Formula & Space group & System & Theory & Volume [Å³/atom] & experimental value \\
\hline
orthorhombic TiMo & Imma & - & r2SCAN meta-GGA & 16.0 & - \\
tetragonal LiTl₄Cl₅ & P4/m & - & r2SCAN meta-GGA & 27.5 & - \\
cubic Rb₂MnGeCl₆ & Fm-3m & - & r2SCAN+U & 27.4 & - \\
triclinic H₃B₇O₉ & P1 & - & DFT (PBE) & 24.7 & - \\
tetragonal Ac₂NiCoO₆ & P4/mmm & - & r2SCAN+U & 12.0 & - \\
Li2FeScO4 & Imma & - & r2SCAN+U & 9.7 & - \\
orthorhombic NaAuSn & Pnma & - & DFT (PBE) & 24.2 & volume = 22.83 Å³/atom (diffraction) \\
cubic Na₁₁Bi₄ & Pm-3m & - & r2SCAN meta-GGA & 29.1 & - \\
HBr phase III & - & - & optB86b-vdW & 21.8 & volume = 23.36 Å³/atom (diffraction) \\
triclinic NaNO₃ & P-1 & - & r2SCAN meta-GGA & 12.7 & NaNO3 (R-3c): volume = 12.48 Å³/atom (293 K, diffraction) \\
monoclinic Ca₂Ir₂Ge & C2/c & no spin & r2SCAN meta-GGA & 20.8 & - \\
nevskite (BiSe) & - & - & r2SCAN+rVV10 & 30.1 & BiSe (Fm-3m): volume = 26.87 Å³/atom (diffraction) \\